According to rVV10, NbCo3 (P63mc, No. 186) has an a-axis lattice constant of 4.733 Å and a c of 15.524 Å.
According to PBEsol, B1 CaO has an E_form of -3.04 eV atom⁻¹. When it is measured, the formation enthalpy is -151.9 kcal/mol (cubic).
At the vdW-DF2 level, B1 CrN shows a shear modulus (isotropic average) of 143 GPa, a polycrystalline Young's modulus E of 351 GPa and a polycrystalline Poisson's ratio ν of 0.230. Experimentally, CrN (Fm-3m) has a Young's modulus of 400 GPa (298 K). Experimentally, CrN (Fm-3m) has a Poisson's ratio of 0.22 (film).
At the PBEsol, Reuss's bound, as under hydrostatic pressure level, calcite-type CdCO3 shows a B0 of 96 GPa. In experiments on it, the bulk modulus is 97 GPa.
According to revPBE+D3, BeTe (F-43m, No. 216) has a volume per atom of 21.3 A^3/atom.
According to r²SCAN+rVV10, KLuW2O8 (C2/c, No. 15) has an E_form of -2.81 eV atom⁻¹.
According to SCAN, CuCd(SeO3)2 (P21/c, No. 14) has a spin magnetic moment μS on the copper atom of 0.69 Bohr magnetons.
According to LAK, Zn3In2S6 (P3m1) has an E_form of -0.90 eV atom⁻¹.
According to PBE0, InI (Cmcm) (remark: of the electrons alone, at long wavelengths) has an optical refractive index of 2.72 and a birefringence Δn of 0.147.
At the PBE+D3 level, BaNiF4 (Cmc21, No. 36) shows an ε_inf of 3.05.
At the LAK level, ferrosilite (FeSiO3) (Pbca, No. 61) shows a spin magnetic moment μS on the iron atom of 3.51 Bohr magnetons.
At the HSEsol level, matlockite-type BiOCl shows a theoretical direct band gap of 4.07 eV. In the lab, it shows a smallest direct gap of 3.5 eV (298 K, optical absorption).